DFT results

[MEAM (force field)] rhombohedral Fe3 Mn1 (space group R-3m): elastic stiffness constant C44 = 66.73 GPa, Voigt-Reuss-Hill Poisson ratio ν_VRH = 0.291, speed of sound (longitudinal, polycrystalline) = 5.910 km s⁻¹, polycrystalline transverse sound velocity = 3.208 km s⁻¹, Debye temperature from elastic constants = 467.1 K
[WC] orthorhombic Mo1 Se9 W2 (space group Cmmm): formation enthalpy = 0.2 eV per atom
[SevenNet-0 (machine-learned potential)] zinc-blende CdS: volume per atom = 26 Å³ per atom; vs experiment: volume = 24.81 Å³/atom (diffraction)
[BLYP] Ta5NbC6 (space group P-6): density of electronic states g(E) within roughly 0.4 eV on either side of the Fermi level = 0.497 states/eV per atom
[r2SCAN] monoclinic Al2 As3 In2 Sb1 (space group Pm): CBM effective mass = 0.07 m_0
[PBEsol] rhombohedral Bi1 Li4 Nb2 O12 Ta1 (space group R3), under uniaxial strain of +1.5% in the [0001] direction: ⟨ε_⊥⟩ = -0.417 %
[HSEsol] rhombohedral Al1 As4 Ga2 In1 (space group R3m): computed direct gap E_g,dir = 0.738 eV
[LDA] trigonal Bi2 Pb1 Sn1 (space group P3m1) (remark: doubtful: it includes the strain energy of another functional's geometry): formation enthalpy = 0.2 eV per atom
[PBE] InBN2 (space group P-4m2), +1.5% uniaxial strain along [110]: volume per atom = 10 Å³ per atom
[PBEsol] SnSc2Te4, sheet: ionization potential (IP) = 5.0 eV
[SevenNet-0 (machine-learned potential)] tetragonal Al5 Co1 Cu1 Ni3 (space group P4mm): Voigt–Reuss–Hill shear modulus = 35.31 GPa, VRH-averaged elastic modulus E = 98.09 GPa, elastic stiffness constant C11 = 175.2 GPa, elastic stiffness constant C12 = 134.7 GPa, elastic stiffness constant C13 = 134.8 GPa, elastic stiffness constant C33 = 168.0 GPa
[r2SCAN] Nb2CAs MAX phase: lattice parameter a = 3.342 Å, c-axis length = 11.88 Å, density ρ = 7.879 g/cm^3, average nearest-neighbor distance ⟨d_NN⟩ = 2.342 Å; vs experiment: a = 3.31, c = 11.9 Å (MAX phase), density = 8.025 g/cm³ (theoretical density from lattice parameters)
[MS2] WMoO4 (space group P-6m2), -1% biaxial strain in the (0001) plane: directionally averaged hole effective mass (harmonic mean) = 0.532 m_0
[PET-OMat-S (machine-learned potential)] tetragonal Au1 In1 (space group P4/mmm), initially P4/mmm: elastic stiffness constant C44 = 0.76 GPa, Voigt-Reuss-Hill Poisson ratio ν_VRH = 0.471, speed of sound (longitudinal, polycrystalline) = 2.401 km s⁻¹, polycrystalline transverse sound velocity = 0.559 km s⁻¹, Debye temperature from elastic constants = 68.49 K
[PBE+D3] rhombohedral Sb2 Te3 (space group R-3m), 1.5 GPa: computed E_g = 0.0 eV; vs experiment: Sb2 Te3 (rhombohedral, R-3m) at ambient pressure: band gap = 0.3 eV
[r2SCAN] monoclinic Hf1 Mo2 N6 Ti2 Zr1 (space group Pm): volume per atom = 11 Å³ per atom